According to HSE, Ni substituting for Pb in rock-salt PbTe [Fm-3m] (1 in 16) has a calculated width of the largest electronic gap close to EF of 1.347 eV, a calculated HOMO-LUMO energy gap ΔEHL of 1.347 eV, a total spin magnetic moment of the cell of 2 Bohr magnetons and a largest local spin magnetic moment μ_spin of 1.515 Bohr magnetons. In the lab, undoped PbTe (rock salt, Fm-3m) shows a band gap of 0.19 eV (4 K, earlier experiment).

According to GGA-PBEsol, the (112̄0) BaLaPd₂P₂ surface [P3̄m1, no. 164] (thickness t = 4.2 Å) has a surface energy σ of 1.17 J m-2.

According to GGA-PBEsol, a Mn_Fe center in H₂FePO₅ [C2/c, no. 15] (1 in every 4 substituted) (remark: not the ground state; doubtful: the cell isn't fully relaxed) has a substitution energy of -1.34 eV.

According to r²SCAN, the (112̄0) Ge₉C surface [R3m, no. 160] (thickness t = 3.9 Å) has a mean distance to the closest neighbouring atom of 2.258 Å, a film thickness measured between the outermost atomic centers of 2.819 Å and a minimum interatomic distance of 1.899 Å.

According to MVS, ordered Sn₀.₆Si₀.₄ [Cm, no. 8] has an electronic DOS in a window of about ±0.4 eV centered on the Fermi energy of 0.046 states/eV per atom.

At the r²SCAN level, the (010) HgZn₂Te₃ surface [Imm2, no. 44] (thickness t = 13.2 Å) shows an ionisation energy of 5.19 eV.

According to GGA-PBEsol, the (0001) Y₂Pt₆Si surface [R3̄m, no. 166] (thickness t = 17.3 Å) has a surface energy σ of 1.10 J m-2.

According to r²SCAN, a V_Nb× center in TiNbCAs [P6₃mc, no. 186] (simulation box of 32 atoms) has an average nearest-neighbor outward relaxation at the defect site of 0.084 Å and a maximum host-atom displacement of 0.096 Å.

At the LDA level, a Snᵢ× center in CaSnN₂ [I4̄2d, no. 122] (simulation box of 32 atoms) shows a calculated width of the largest electronic gap close to EF of 0.615 eV and a calculated HOMO-LUMO energy gap ΔEHL of 0.615 eV. In experiments on undoped CaSnN2 (R-3m), the band gap is 2.3 eV (UV-vis diffuse reflectance).

At the LAK level, a Ga_Al center in ordered AlAs₀.₅Sb₀.₅ [I4̄2d, no. 122] (with 12.5% gallium) shows a calculated width of the largest electronic gap close to EF of 1.732 eV and a calculated HOMO-LUMO energy gap ΔEHL of 1.732 eV.

According to GGA-PBEsol, a Zn_Ga center in Ba₂InGaO₅ [Ima2, no. 46] (1 in every 4 substituted) (remark: doubtful: the moment doesn't fit the electron count, so bands are partly filled on this k-mesh) has a total spin magnetic moment of the cell of 0.778 Bohr magnetons and a largest local spin magnetic moment μ_spin of 0.130 Bohr magnetons.

According to HSE06+D3, ordered W₀.₅Mo₀.₅SeTe [Cm, no. 8] has a volume of 22.8 Å3/atom.

According to HSE, a V_Zr× center (14-fold site) in Zr₅Al₂Sn [Fmmm, no. 69] (simulation box of 32 atoms) has an electronic DOS in a window of about ±0.4 eV centered on the Fermi energy of 0.746 states/eV per atom.

According to PET-OMat-S (machine-learned potential), ordered Ta₀.₂₅Nb₀.₇₅Cr₂ [P4̄m2, no. 115] has a volume of 14.0 Å3/atom.

According to vdW-DF3-opt2, a V_Ag× center (site 1 of 4) in Ag₃Cu [P4/mmm, no. 123] (32-atom cell, Cu-rich growth conditions) (remark: doubtful: it includes the strain energy of another functional's geometry) has an E_f of 1.26 eV.

At the r²SCAN level, Sn3PtS7Te [R3m] shows a formation energy of -0.42 eV per atom.

At the HSE level, B substituting for Al in GaAlSb2 [I-42d] (1 in 10) (remark: doubtful: it includes the strain energy of another functional's geometry) shows a substitution energy of 1.97 eV.

At the LDA level, the (111) surface of PtCu3 [Pm-3m] (6.4 Å film) (remark: doubtful) shows a workfunction of 5.40 eV.

According to HISS, MgPd4Sn2 [R-3m] has an electronic DOS in a window of about ±0.2 eV centered on the Fermi energy of 0.349 states/eV per atom.

At the OFR2 level, Mg₂AgInSe₄ [Cm, no. 8] shows an effective mass of electrons of 0.12 mₑ.

According to r²SCAN, TiMnS4 [C2/m] has a net magnetization of 0.50 Bohr magnetons per atom.

At the r²SCAN level, Sr₂Li₃AgAl₂Se₈ [P2, no. 3] shows a calculated band gap of 0.15 eV.

At the r²SCAN level, the (112̄0) Mg₃Y₄Bi surface [R3̄m, no. 166] (thickness t = 8.0 Å) shows a workfunction of 3.63 eV.

According to GGA-PBEsol, a Ta_Mn center in L12 MnPt₃ (1 in every 8 substituted) has an a-axis length of 3.883 Å, a mean dopant–neighbour distance over the 12 closest atoms of 2.746 Å and a relative change in volume per atom of 0.860 %.

At the HSE06+D3 level, Si4SOSe6 [Cm] shows a crystal density of 3.114 g/cc, a mean distance to the closest neighbouring atom of 2.107 Å, an a-axis length of 11.94 Å, a b-axis length of 5.601 Å, a c-axis length of 11.32 Å and a β angle of the conventional unit cell of 116.7 deg.

According to SevenNet-l3i5+D3(BJ) (machine-learned potential), zinc perrhenate [P3̄m1, no. 164] (remark: without LO-TO splitting) has an ω_max(Γ) of 1010 cm-1.

According to optPBE-vdW, Ni₈CuAu₂ [C2/m, no. 12] (remark: doubtful: it includes the strain energy of another functional's geometry) has an excess enthalpy over a mechanical mixture of C2/m Ni₈Cu₃ and C2/m Ni₈Au₃ of -5.383 meV atom⁻¹.

According to rVV10, the (0001) surface of MoPd2 [R-3m] (13.5 Å film) has a calculated band gap of 0.00 eV.

According to LDA, the (101̄0) PtAg₅ surface [P6̄2m, no. 189] (thickness t = 17.0 Å) (remark: doubtful: it includes the strain energy of another functional's geometry) has a surface energy σ of 1.48 J m-2.

At the GGA-PBEsol level, a neutral Si vacancy in K2SiAs2 [Ibam] (30-atom cell) shows a calculated width of the largest electronic gap close to EF of 0.325 eV and a calculated HOMO-LUMO energy gap ΔEHL of 0.325 eV.

According to HSE, Sc₆Ru₅ [Immm, no. 71] has a formation energy of -0.63 eV per atom.

According to HSE, a W_Mo center in V₃Mo [Fm3̄m, no. 225] (1 in every 8 substituted) has a substitution energy of 0.09 eV.